Simulation summary

With LDA, we obtain for a sheet of beta-GaSe (P63/mmc) (3 layers) a direction-averaged hole mass mh (harmonic mean) of 2.776 m0.
With r2SCAN, we obtain for an ultrathin sheet of SnO (remark: doubtful: it relaxed to a cell whose proportions differ from the given one's by over 8%) a direction-averaged hole mass mh (harmonic mean) of 1.055 m0.
With revPBE+D3(BJ), we obtain for Sn2NBr (Pmn2_1, orthorhombic) a direction-averaged hole mass mh (harmonic mean) of 0.829 m0.
With r2SCAN, we obtain for PbSi5C6 (Cm, monoclinic) a direction-averaged hole mass mh (harmonic mean) of 0.685 m0.
Calculations on HfZrW2N4O4 (P1) with PBEsol (remark: doubtful) yield a direction-averaged hole mass mh (harmonic mean) of 1.370 m0.
Calculations on ordered Sn0.5Si0.5O2 (Pmn2_1, orthorhombic) with PBEsol yield a direction-averaged hole mass mh (harmonic mean) of 1.546 m0 and a highest zone-center phonon frequency of the computed cell of 863.2 1/cm.
Calculations on MgBiSbO6 (P4_2nm, tetragonal) with r2SCAN yield a direction-averaged hole mass mh (harmonic mean) of 1.548 m0 and an enthalpy of mixing ΔH_mix from the P42/mnm end members MgBi2O6 and MgSb2O6 of 2.803 meV/atom.
With LDA (VWN), we obtain for a sheet of 3R-MoS2 (R3m) (3 layers) a direction-averaged hole mass mh (harmonic mean) of 0.748 m0.
With r2SCAN, we obtain for HfMoO5 (Cm, monoclinic) (remark: doubtful) a direction-averaged hole mass mh (harmonic mean) of 1.606 m0.
Calculations on InGaAl4P6 (P3m1, trigonal) with PBE yield a direction-averaged hole mass mh (harmonic mean) of 0.379 m0.
With PBEsol, we obtain for Ti4SnGeO12 (C222, orthorhombic) (remark: doubtful) a direction-averaged hole mass mh (harmonic mean) of 2.774 m0.
With PBE, we obtain for Ga2CS (R3m) a direction-averaged hole mass mh (harmonic mean) of 0.261 m0, a G_VRH of 50.13 GPa, a Young's modulus (Voigt–Reuss–Hill average) of 124.9 GPa, an elastic constant C11 of 203.7 GPa and an elastic constant C12 of 59.84 GPa.
Calculations on a sheet of GeO with LDA (remark: doubtful) yield a direction-averaged hole mass mh (harmonic mean) of 2.922 m0.
With optB86b-vdW, we obtain for ZrSnHf2Si4O16 (Immm, orthorhombic) a direction-averaged hole mass mh (harmonic mean) of 1.640 m0.
With PBEsol, we obtain for In2Al3Ga5N10 (Pm) (remark: doubtful) a direction-averaged hole mass mh (harmonic mean) of 0.498 m0.
With r²SCAN+D3(BJ), we obtain for ordered SnS0.5Se1.5 (Cm, monoclinic) (remark: doubtful) a direction-averaged hole mass mh (harmonic mean) of 0.495 m0.
Calculations on CdMg2Zn2Te5 (Pm) with PBE+D3 yield a direction-averaged hole mass mh (harmonic mean) of 0.302 m0.
Calculations on antiferrodistortive SrTiO3 with r2SCAN (remark: doubtful) yield a direction-averaged hole mass mh (harmonic mean) of 1.425 m0.
Calculations on ScIn2GaO6 (R3) with WC (remark: doubtful) yield a direction-averaged hole mass mh (harmonic mean) of 1.691 m0.
With r2SCAN, we obtain for HgMgZn4S4Se2 (Cm, monoclinic) a direction-averaged hole mass mh (harmonic mean) of 0.486 m0 and an enthalpy of mixing ΔH_mix from the Cm end members HgZn5S4Se2 and HgMg5S4Se2 of 6.300 meV/atom.
With LDA, we obtain for ZnSn3O4 (I4mm, tetragonal) a direction-averaged hole mass mh (harmonic mean) of 1.022 m0.
Calculations on Ge2NI (Pmn21) with rev-vdW-DF2 yield a direction-averaged hole mass mh (harmonic mean) of 0.437 m0.
With PBE, we obtain for MgSiO3 (C2/m, monoclinic) (remark: doubtful) a direction-averaged hole mass mh (harmonic mean) of 5.958 m0.
With PBE, we obtain for GaAl3B2As6 (Cm, monoclinic) a direction-averaged hole mass mh (harmonic mean) of 0.203 m0.
Calculations on PdSeO3 (P2_1/m, monoclinic) with optB88-vdW yield a direction-averaged hole mass mh (harmonic mean) of 2.096 m0.
With LDA, we obtain for BiAuO3 (Ama2, orthorhombic) a direction-averaged hole mass mh (harmonic mean) of 0.921 m0.
Calculations on GeSb2SeTe3 (R3m, rhombohedral) with r²SCAN+rVV10 yield a direction-averaged hole mass mh (harmonic mean) of 0.632 m0.
Calculations on Mg3Al2S6 (Pnnm, orthorhombic) with PBE yield a direction-averaged hole mass mh (harmonic mean) of 1.003 m0.
Calculations on an ultrathin sheet of α-Bi2Se3 (2 layers) with r²SCAN+D3(BJ) yield a direction-averaged hole mass mh (harmonic mean) of 3.697 m0.
Calculations on InGaSc2O6 (Cm, monoclinic) with revPBE yield a direction-averaged hole mass mh (harmonic mean) of 4.445 m0.
With LDA, we obtain for 3R-WS2 (R3m, rhombohedral) a direction-averaged hole mass mh (harmonic mean) of 0.576 m0. Experimentally, WS2 (single layer, P63/mmc) has a hole mass of 0.4 m_e (monolayer, film, 110 K, ARPES).
Calculations on an ultrathin sheet of Pt4SeS3Te4 with PBEsol (remark: doubtful) yield a direction-averaged hole mass mh (harmonic mean) of 1.029 m0.